ZnSi2O5 (Cmcm)
functional: HSE06
computed bandgap: 5.6 eV

ScCoP (Pnma), (010) surface, 3.7 Å film
functional: PBEsol
remark: doubtful: the gap is so narrow that the bands may be crossed or inverted
computed bandgap: 0.1 eV

Cu5Au2Pd4 (C2/m)
functional: HSE06
computed bandgap: 0.0 eV

AlGaAsSb (Cm), (010) surface plane, 13.3 Å film
functional: HSE03
computed bandgap: 0.0 eV

InPt2Sc3 (P4/mmm), (110) surface plane, 9.3 Å film
functional: HSE06
computed bandgap: 0.0 eV

Ag4Sn (I4/m), (110) surface, 13.8 Å film
functional: HSE06
computed bandgap: 0.0 eV

BiCaO3 (P21/c), (010) surface plane, 9.0 Å film
functional: HISS
computed bandgap: 2.4 eV

NbNi4P2 (P42/mnm), (001) surface, 5.3 Å film
functional: HSE06
computed bandgap: 0.0 eV

Al3Cu2Sr (P6/mmm)
functional: HSEsol
computed bandgap: 0.0 eV

NiMo3Nb4 (Pmmm)
functional: PBEsol
computed bandgap: 0.0 eV

In3SbTe2 (Immm), (100) surface plane, 8.6 Å film
functional: HSE06
computed bandgap: 0.0 eV

InZnRhZr (F-43m), (110) surface plane, 4.6 Å film
functional: r2SCAN
computed bandgap: 0.0 eV

CoIr (P-3m1), (10-11) surface plane, 8.8 Å film
functional: HISS
computed bandgap: 0.0 eV

MgSnN2 (Pna21), (100) surface, 5.9 Å film
functional: MS1
computed bandgap: 0.8 eV
expt.: bulk MgSnN2 (alloy, Fm-3m): band gap 2.3 eV

Mo5S6Se4 (Cm), sheet, 1 layer
functional: r²SCAN+D3(BJ)
computed bandgap: 1.7 eV

BiSbTe3 (P21/m), two-dimensional (2D) nanosheet, 1 layer
functional: r²SCAN+D3(BJ)
computed bandgap: 1.1 eV

Co3Fe4, (001)-oriented film, about 10 Å thick ({100} on the underlying cubic axes), with Ru for the outermost Fe
functional: HSE06
computed bandgap: 0.0 eV

Ni4Pt2Co3 (C2/m), (100) surface plane, 11.4 Å film
functional: HISS
computed bandgap: 0.0 eV

AlCu3 (P63/mmc), (10-10) surface plane, 8.9 Å film
functional: HSE06
computed bandgap: 0.0 eV

CuYS2 (Pnma), (100) surface plane, 19.9 Å film
functional: SOGGA
computed bandgap: 1.7 eV

CdIn4P4Se (R3m), (11-20) surface, 4.2 Å film
functional: HSE06
computed bandgap: 2.5 eV

Ba2SiS4 (Ama2)
functional: PBEsol
computed bandgap: 3.0 eV

Rh4NbHf5 (P4/mmm)
functional: HSE06
computed bandgap: 0.0 eV

ZnCoMn2, (110)-oriented film, about 8 Å thick, with Hg for the outermost Zn
functional: HSE12s
computed bandgap: 0.0 eV

BaRhCu2 (R3m), (11-20) surface, 8.6 Å film
functional: HSEsol+SOC
computed bandgap: 0.0 eV

Al2B2N3As (Cm), (010) surface, 4.0 Å film
functional: HSE12s+SOC
remark: doubtful: a label or description may not fit the structure that was computed
computed bandgap: 1.9 eV

SnPbPo2 (R-3m), (10-10) surface plane, 8.0 Å film
functional: HSE06
computed bandgap: 0.9 eV

V4Rh (C2/m)
functional: HISS
computed bandgap: 0.0 eV

Zn4HgSe2Te3 (R3m), (11-20) surface plane, 4.2 Å film
functional: HSE06
computed bandgap: 2.9 eV

SrIn2SnO6 (R-3), (11-20) surface, 5.5 Å film
functional: HSE06
computed bandgap: 3.3 eV

Nb2Ta2Ba5O15 (P3m1)
functional: DD-PBE0
computed bandgap: 4.6 eV

ordered InAs0.5Sb0.5 (P4/nmm), (100) surface plane, 8.5 Å film
functional: HSE06
computed bandgap: 0.0 eV
expt.: InAs0.5Sb0.5 (alloy, zinc blende, F-43m): band gap 0.11 eV (film, 5 K, magneto-infrared transmission)